Computed values

When rubidium magnesium triiodide (Pnma) is calculated with r²SCAN+rVV10, the mean atomic volume is 37.0 Å3/atom.

We ran r2SCAN on KBa2Hf2SbO9 (P-3m1) and found that its mean atomic volume is 14.0 Å3/atom.

We ran r2SCAN on YPaO4 (R-3m) and found that its mean atomic volume is 13.0 Å3/atom.

When UNpOsB6 (Pbam) is calculated with r2SCAN, the mean atomic volume is 10.7 Å3/atom.

When Co2MnSe4 (Fd-3m) is calculated with r²SCAN+rVV10, the mean atomic volume is 18.6 Å3/atom.

When TbSF (P4/nmm) is calculated with r2SCAN, the mean atomic volume is 16.3 Å3/atom. Measurements on it find a volume of 16.55 Å³/atom (diffraction).

When LiNiVF6 (P42nm) is calculated with r2SCAN, the mean atomic volume is 10.8 Å3/atom.

When YHfSbO6 (P-1) is calculated with PBEsol, the mean atomic volume is 12.1 Å3/atom.

When sodium wolframate (I-42d) is calculated with HSE06, the mean atomic volume is 17.2 Å3/atom. In the lab, Na2WO4 (Fd-3m) shows a volume of 13.59 Å³/atom (298 K, diffraction).

When NaBiV2O6 (P4mm) is calculated with r2SCAN, the mean atomic volume is 11.3 Å3/atom.

We ran r2SCAN on KB3H (I4/mmm) and found that its mean atomic volume is 13.1 Å3/atom.

When VIBr (Pnma) is calculated with r2SCAN, the mean atomic volume is 28.8 Å3/atom.

We ran r²SCAN+rVV10 on BiCmBr6 (R-3) and found that its mean atomic volume is 36.8 Å3/atom.

When Re3B (Cmcm) is calculated with PBE, the mean atomic volume is 12.5 Å3/atom. In experiments on it, the volume is 12.21 Å³/atom (diffraction).

When MgCoSi (P4_122) (NSP calculation) is calculated with r2SCAN, the mean atomic volume is 13.2 Å3/atom.

We ran r²SCAN+U+rVV10 on CoMoCl6 (P1) and found that its mean atomic volume is 23.6 Å3/atom.

When terbium chromate(V) (P2_1/c) is calculated with r²SCAN+U, the mean atomic volume is 12.3 Å3/atom. When TbCrO4 (I41/amd) is measured, the volume is 13.48 Å³/atom (diffraction).

We ran r2SCAN on Hf3TiRe2Ni2 (P-4m2) and found that its mean atomic volume is 16.1 Å3/atom.

We ran HSE06 on PdTiF6 (R-3) and found that its mean atomic volume is 15.3 Å3/atom.

We ran PBE on Mg2Ta2Ru3Pt (P4_2/mcm) and found that its mean atomic volume is 15.6 Å3/atom.

We ran r²SCAN+rVV10 on EuBiSb (Cmcm) and found that its mean atomic volume is 29.9 Å3/atom.

We ran r2SCAN on GdScIr4 (F-43m) and found that its mean atomic volume is 17.4 Å3/atom.

When Ti4Ni3Pd (Amm2) is calculated with r2SCAN, the mean atomic volume is 13.9 Å3/atom.

We ran r2SCAN on MnCoPtAl (R-3m) and found that its mean atomic volume is 13.2 Å3/atom.